Computed values

According to PBE+D3, ordered Sb₂Se₁.₅Te₁.₅ in Pm (remark: doubtful: the gap is so narrow that the bands may be crossed or inverted) has a calculated band gap of 0.11 eV. In the lab, Sb2Se1.5Te1.5 (alloy) shows an optical gap of 0.09 eV (optical properties). At the SevenNet-0 (machine-learned potential) level, In4BP5 in Cm shows an E_f of -0.08 eV per atom. At the DFT-PBEsol level, a neutral boron self-interstitial in MoB₄ (molybdenum tetraboride) in Immm (cell size N_atoms = 25) shows a largest displacement of a host atom of 0.787 Å. According to DFT-PBE, Pd6Ge2Si in P-62m has a calculated band gap of 0.00 eV. At the PET-OMAD-S (machine-learned potential) level, Na4Ag4Se2TeS in I4mm shows an E_f of -0.56 eV per atom. At the DFT-PBE level, half-Heusler BiNiMg(110) surface (6.7 Å slab) shows a near-Fermi-level density of states (DOS, window half-width ≈ 0.2 eV) of 0.710 states/eV per atom. According to GLLB-SC, SbAs7S12 in Pm has an electron effective mass of 0.38 m₀. According to DFT (LDA), SnNi(110) surface in Pnma (9.6 Å slab) has a workfunction of 4.65 eV. According to DFT-r2SCAN, In₄Al₂Ga₆As₃Sb₉ in Cm has an E_f of -0.28 eV per atom. At the LAK level, the (100) surface of rutile GeO2 in P42/mnm (4.5 Å film) shows an electron affinity χ of 5.97 eV. According to WC, a 2D slab of GeBi₂Te₄ (at an in-plane biaxial strain of +3%) (remark: doubtful) has a workfunction of 4.89 eV. At the DFT (LDA) level, ordered Sn₀.₅Si₀.₅O₂ in Cmmm shows an a of 6.231 Å, a cell parameter along the b axis of 6.385 Å, a unit-cell parameter c of 2.940 Å, a density of 5.984 g/cc, a nearest-neighbor distance averaged over all atoms of 1.827 Å and an average nearest-neighbor distance around Si (CN = 6) of 1.819 Å. According to DFT-PBEsol, NbAsP(100) surface in C2/m (8.0 Å slab) (remark: doubtful: it includes the strain energy of another functional's geometry) has a surface formation energy of 1.64 J/m2. According to vdW-DF-cx, a 2D slab of TiZrHfSe₆ in P312 (2L) (remark: doubtful) has a workfunction of 5.35 eV. At the PET-OMat-S+D3(BJ) (machine-learned potential) level, AlInS₃ in R3c shows a G_VRH of 33.67 GPa, a modulus of elasticity (Hill average) of 89.39 GPa, a c11 of 148.2 GPa, a c12 of 72.19 GPa, a c13 of 57.23 GPa and a c33 of 116.5 GPa. According to DFT-PBEsol, CdPbSSe in R3m has a lowest optical phonon frequency at Γ (imaginary shown as negative) of 63.71 cm^-1. At the rSCAN level, Cd₂RbCsBr₆ in Fm3̄m shows an electron effective mass of 0.17 m₀. According to DFT-r2SCAN, a neutral nitrogen self-interstitial in GeSiN₂O in Cc (cell size N_atoms = 30) has a total magnetic moment per cell of 1 μ_B and a largest local magnetic moment (spin contribution) of 0.462 μ_B. According to MACE-MPA-0 (machine-learned potential), Zn₃CuNi₂ in P4/mmm has a lowest optical phonon frequency at Γ (imaginary shown as negative) of 96.78 cm^-1. At the DFT-PBE level, a 2D slab of SnSb₂Te₄ in R3̄m (2L) shows a valence band maximum below the vacuum level of 4.68 eV. According to PBE+D3(BJ), phosphorus on the sulfur site (site 1 of 3) in ZrHfS₃Se in P3m1 (on 1 of 12 sublattice sites) (remark: doubtful) has a total magnetic moment per cell of 0.203 μ_B and a largest local magnetic moment (spin contribution) of 0.027 μ_B. At the HSE06@PBE level, a sheet of 2H-WTe2 in P63/mmc (4 layers) shows a calculated band gap of 1.27 eV. In experiments on WTe2 (6-layer polytype, Pmn21), the band gap is 0.03 eV (film, doped, 2 layers, 10 K, ARPES). According to optB88-vdW, a sheet of 1T-PtSe2 in P-3m1 (1 layer) has a cleaving energy of 0.42 J/m2. According to DFT-PBEsol, zinc on the lithium site (next to 4 Li, 1 Na and 3 Sc) in ScLi₆Na in R3̄m (on 1 of 24 sublattice sites) has a near-Fermi-level density of states (DOS, window half-width ≈ 0.4 eV) of 0.764 states/eV per atom. According to AM05, Zintl phase sodium thallide(001) surface (5.6 Å slab) has a workfunction of 2.29 eV. According to PBEsol0, ordered W₀.₂₅Mo₀.₇₅S₂ in P6̄m2 has a calculated largest spacing between adjacent energy levels near the Fermi level of 2.018 eV and a calculated E_LUMO − E_HOMO of 2.018 eV. According to HSE06@PBE, the (110) surface of zinc-blende SnC in F-43m (8.9 Å film, hydrogen-capped) has an electron affinity χ of 2.43 eV. According to DFT-r2SCAN, a (10-10) film of Ta2C (about 8 Å thick) has a near-Fermi-level density of states (DOS, window half-width ≈ 0.2 eV) of 0.720 states/eV per atom. According to DFT-PBEsol, SnNiAg₂ in P4/nmm has a K_0 of 120 GPa. According to PBE+D4, a neutral missing indium atom (site 2 of 2) in epsilon-indium monoselenide (supercell size: 32 atoms, chemical potential limit: Se-rich) (remark: doubtful: it includes the strain energy of another functional's geometry) has a defect formation energy of 1.57 eV. At the DFT-PBEsol level, iron on the manganese site in rutile manganese(II) fluoride in P4₂/mnm (on 1 of 8 sublattice sites) (remark: doubtful) shows a calculated largest spacing between adjacent energy levels near the Fermi level of 1.118 eV. Experimentally, undoped MnF2 (rutile, P42/mnm) has a band gap of 9.0 eV. At the DFT (LDA) level, hexagonal perovskite cesium magnesium chloride (remark: doubtful: it includes the strain energy of another functional's geometry) shows an E_f of -2.16 eV per atom.